DFT results

Task: estimate the PBE+D3(BJ) result for WMo3S3Se5 [P3m1] (+2.4% biaxial strain in the (0001) plane).
Answer: average volume per atom 19.6 A^3/atom

Q: What does PBE give for Ga4ScAlN6 [Cm]?
A: The average volume per atom is 12.0 A^3/atom.

Task: estimate the PBE result for Ba2ZrTiO6 [P4mm] (-1.5% biaxial strain in the (110) plane).
Answer: average volume per atom 13.9 A^3/atom

Q: What does LDA give for zinc-blende InAs [F-43m]?
A: The average volume per atom is 27.6 A^3/atom.
Experimentally, it has a volume of 27.79 Å³/atom (diffraction).

Q: What does r²SCAN give for Mo3W4N7 [P-6m2]?
A: The average volume per atom is 10.2 A^3/atom.

Q: What does PET-OMAD-S (machine-learned potential) give for AlTiBi2O6 [I4/m] (at p = 3 GPa)?
A: The average volume per atom is 11.2 A^3/atom.

Q: What does PBE give for VCrSe4 [Imma] (at p = 1 GPa)?
A: The average volume per atom is 20.5 A^3/atom.

Q: What does PBE give for anti-CdI2-type Ti2O [P-3m1]?
A: The average volume per atom is 12.3 A^3/atom.

Q: What does PBE give for GaAl2SbAs2 [I-4m2] (at 2 GPa)?
A: The average volume per atom is 25.0 A^3/atom.

Q: What does Stillinger-Weber (force field) give for zinc-blende ZnSe [F-43m] (+3% equibiaxial strain in (001))?
A: The average volume per atom is 23.4 A^3/atom.
Experimentally, unstrained ZnSe (F-43m) has a volume of 22.76 Å³/atom (diffraction).

Task: estimate the r²SCAN result for CoNiCuAl [F-43m] (remark: not the ground state; doubtful).
Answer: average volume per atom 11.7 A^3/atom

Q: What does MACE-MPA-0+D3(BJ) (machine-learned potential) give for SnCdGe2O7 [C2]?
A: The average volume per atom is 13.1 A^3/atom.

Task: estimate the PBE result for Zn2As2O7 (zinc pyroarsenate) [C2/m] (+1% equibiaxial strain in (100)).
Answer: average volume per atom 12.6 A^3/atom
As measured, unstrained Zn2As2O7 (C2/c) has a volume of 12.13 Å³/atom (240 K, diffraction).

Q: What does MS2 give for TaMo [Pm-3m]?
A: The average volume per atom is 16.4 A^3/atom.

Task: estimate the rev-vdW-DF2 result for In2SbF [P-6m2] (at p = 2 GPa).
Answer: average volume per atom 23.2 A^3/atom

Q: What does PBE+D3(BJ) give for CdSnO3 (cadmium metastannate) [R32] (-3% equibiaxial strain in (0001))?
A: The average volume per atom is 13.0 A^3/atom.

Task: estimate the r²SCAN result for WC-type tantalum nitride (under uniaxial strain of +3.6% in the [0001] direction).
Answer: average volume per atom 11.0 A^3/atom
Experiment gives unstrained TaN (P-6m2) a volume of 10.78 Å³/atom (diffraction).

Task: estimate the PBEsol result for W4TaZrN6 [P3m1].
Answer: average volume per atom 10.3 A^3/atom

Task: estimate the PBE result for RuK2Cl3Br3 [R3m].
Answer: average volume per atom 29.9 A^3/atom

Task: estimate the PET-OMAD-S (machine-learned potential) result for PbCuZr [P6_3/mmc] (+2.4% equibiaxial strain in (0001)).
Answer: average volume per atom 19.4 A^3/atom

Q: What does PBEsol+D3 give for AlGaO3 [R-3] (-1.6% equibiaxial strain in (0001))?
A: The average volume per atom is 8.9 A^3/atom.

Q: What does LDA give for SnPbS2 [R-3m]?
A: The average volume per atom is 24.5 A^3/atom.

Task: estimate the r²SCAN result for Ga3As2Sb [I-4m2].
Answer: average volume per atom 24.7 A^3/atom

Task: estimate the PET-OMAD-S (machine-learned potential) result for TiO2 (titanium dioxide) [Pnma].
Answer: average volume per atom 16.5 A^3/atom
Measurements on TiO2 (P42/mnm) find a volume of 10.41 Å³/atom (diffraction).

Q: What does MACE-MPA-0 (machine-learned potential) give for LaSn2 [Cmce]?
A: The average volume per atom is 29.7 A^3/atom.

Q: What does PBE give for Ca4Al6O12S [I-43m]?
A: The average volume per atom is 16.4 A^3/atom.

Task: estimate the r²SCAN result for WTiC [P3m1] (at p = 5 GPa).
Answer: average volume per atom 12.3 A^3/atom

Task: estimate the MACE-MPA-0 (machine-learned potential) result for rhombohedral barium titanate (-2% equibiaxial strain in (0001)).
Answer: average volume per atom 13.0 A^3/atom
In the lab, unstrained BaTiO3 (R3m) shows a volume of 12.84 Å³/atom (diffraction).

Q: What does EAM (force field) give for Cu (copper) [Fm-3m] (under uniaxial strain of -0.8% in the [110] direction)?
A: The average volume per atom is 11.8 A^3/atom.
In experiments on unstrained Cu (Fm-3m), the volume is 11.58 Å³/atom (diffraction).

Task: estimate the PET-OMat-S (machine-learned potential) result for VTiPb2S6 [Pmm2] (+0.8% equibiaxial strain in (001)) (remark: doubtful: it relaxed to a cell whose proportions differ from the given one's by over 8%).
Answer: average volume per atom 24.8 A^3/atom

Task: estimate the PBE result for PdNi3Ge4 [Pm].
Answer: average volume per atom 14.7 A^3/atom

Q: What does PET-OMAD-S (machine-learned potential) give for ordered Sc0.6In0.4N [I4/mmm]?
A: The average volume per atom is 11.7 A^3/atom.